With HSE06, we obtain for HfZrMoRh in P4mm (at 9 GPa) a calculated band gap of 0.00 eV. Calculations on TiMo3Se2Te6 in P3m1 (+1% uniaxial strain along [1-100]) with HSE06 yield a calculated band gap of 0.00 eV. With HSE06+D3, we obtain for Br1 Cl2 I1 in #2 (at 4 GPa) a calculated band gap of 2.33 eV. With HSEsol, we obtain for Ba2SnGe (barium tin germanide) in #38 (+2.25% biaxial strain in the (001) plane, other dimensions held) a calculated band gap of 0.00 eV. Calculations on Al1 B2 Ga2 Sb5 in #160 with SCAN+rVV10 yield a calculated band gap of 0.00 eV. With vdW-DF3-opt2, we obtain for Ti4MoPt intermetallic in #123 a calculated band gap of 0.00 eV. Calculations on LaAg2Al2 intermetallic in #139 (+2% uniaxial strain along [110]) with HSE06 yield a calculated band gap of 0.00 eV. Calculations on Al2 In3 P1 Sb4 in #160 (+3% biaxial strain in the (0001) plane, other dimensions held) with PBEsol yield a calculated band gap of 0.00 eV. Calculations on Cs2SrCdCl6 (cesium strontium cadmium chloride) in #225 with DD-PBE0 yield a calculated band gap of 7.42 eV. Calculations on 2H-WSe2 in #194 (+2.25% biaxial strain in the (0001) plane, other dimensions held) with rev-vdW-DF2 yield a calculated band gap of 0.93 eV. In experiments on unstrained WSe2 (2H, P63/mmc), the band gap is 1.2 eV. Calculations on Al4 In1 P3 Se3 in #25 (on the lattice of Al4GaP3Se3) with HSE06 yield a calculated band gap of 1.81 eV. With HSE06, we obtain for Cs2Pd3Se4 in Fmmm a calculated band gap of 1.89 eV.